First-principles data

compound; symmetry; system; theory; remark; result; experiment
In; Fm-3m; (110) surface, 10.1 Å film; GGA-PBE; doubtful; density of states within about 0.2 eV of the Fermi energy 0.520 states/eV per atom; -
monoclinic TaW6; C2/m; -; GGA-PBE; doubtful: it includes the strain energy of another functional's geometry; formation enthalpy -0.04 eV per atom; -
trigonal ordered AlAs0.5Sb0.5; P3m1; -; GGA-PBE; -; reciprocal of the direction-averaged inverse hole effective mass 0.225 mₑ; -
Au2PbP2; Cmcm; -; GGA-PBE; -; "a-axis lattice constant 3.306 Å; cell parameter along the b axis 11.55 Å; cell parameter along the c axis 11.34 Å"; a = 3.236, b = 11.371, c = 11.218 Å (X-ray diffraction, on the paper's own axes)